| Formula | Symmetry | Functional | Remark | net magnetization [μB/atom] | experimental value |
|---|---|---|---|---|---|
| zinc chromite | Fd-3m, No. 227 | DFT-r2SCAN | in its own antiferromagnetic order | 0.00 | - |
| GaMo₄S₈ | F-43m, No. 216 | RPBE | - | 0.08 | - |
| CeIr₂ | Fd-3m, No. 227 | PBE+D3 | - | 0.00 | - |
| C15 LuFe₂ | Fd-3m, No. 227 | optB86b-vdW | - | 0.96 | saturation moment per atom 0.967 μB |
| MgCu2-type ZrZn₂ | - | PBE+D3 | - | 0.29 | saturation moment per atom 0.04 μB (magnetization measurement) |
| Ba₂BiFeS₅ | Pnma, No. 62 | AM05 | in its own antiferromagnetic order | 0.00 | - |
| tolbachite (CuCl2) | C2/m | DFT-r2SCAN | in its own antiferromagnetic order | 0.00 | - |
| BaV₆O₁₁ | P6₃/mmc, No. 194 | DFT (LDA) | - | 0.29 | - |
| rock-salt vanadium(II) oxide | - | BEEF-vdW | in its own antiferromagnetic order | 0.00 | - |
| BaFeSi₄O₁₀ | P4/ncc, No. 130 | RPBE | - | 0.25 | - |
| chromium tetraphosphide | C2/c, No. 15 | BEEF-vdW | in its own antiferromagnetic order | 0.00 | - |
| europium oxysulfate | C2/c, No. 15 | DFT-PBEsol | - | 1.33 | - |
| ScOs₂ | P6₃/mmc, No. 194 | DFT-HSE06 | - | 0.00 | - |
| cerium tetraboride | P4/mbm, No. 127 | vdW-DF3-opt2 | - | 0.00 | - |
| C14 Laves phase NbFe₂ | - | revPBE+D3 | - | 0.13 | - |
| zircon-type ytterbium vanadate | - | MS2 | - | 0.17 | - |
| delafossite copper(I) chromite | - | HSEsol | in its own antiferromagnetic order | 0.00 | - |
| Li₃NiCoMnO₆ | C2, No. 5 | rev-vdW-DF2 | - | 0.08 | - |
| Y-123 (Y-123) | - | r2SCAN+D4 | in its own antiferromagnetic order | 0.00 | - |
| CeIn₃ | Pm-3m, No. 221 | RPBE | in its own antiferromagnetic order | 0.00 | - |
| K2NiF4-type SRO214 | - | r2SCAN0 | in its own antiferromagnetic order | 0.00 | - |
| Ni₂Mo₃O₈ | P6₃mc, No. 186 | MS2 | - | 0.00 | - |
| B2 LuIr | Pm-3m | DFT-PBEsol | - | 0.00 | - |
| orthorhombic iron diselenide | - | revTPSS | - | 0.00 | - |
| FeBr2 | P-3m1 | r2SCAN+U+rVV10 | in its own antiferromagnetic order | 0.00 | saturation moment per atom 1.416 μB (in a saturating field, 4.2 K, magnetization above the metamagnetic transition at 3.15 T) |
| Rh₂Si | Pnma, No. 62 | rVV10 | - | 0.00 | - |
| K₃Cr₂P₃S₁₂ | P2₁/c, No. 14 | revTPSS | it relaxed far from the starting structure | 0.30 | - |
| CeMoO₄Cl | Pc, No. 7 | AM05 | - | 0.09 | - |
| rutile CrO2 | P42/mnm | r2SCAN+rVV10 | - | 0.67 | saturation moment per atom 0.677 μB (extrapolated to 0 K) |
| C40 NbSi2 | P6222 | r2SCAN+D4 | - | 0.00 | - |
| CuCd(SeO₃)₂ | P2₁/c, No. 14 | revPBE+D3 | in its own antiferromagnetic order | 0.00 | - |
| nickelphosphide (trinickel phosphide) | - | LAK | - | 0.00 | - |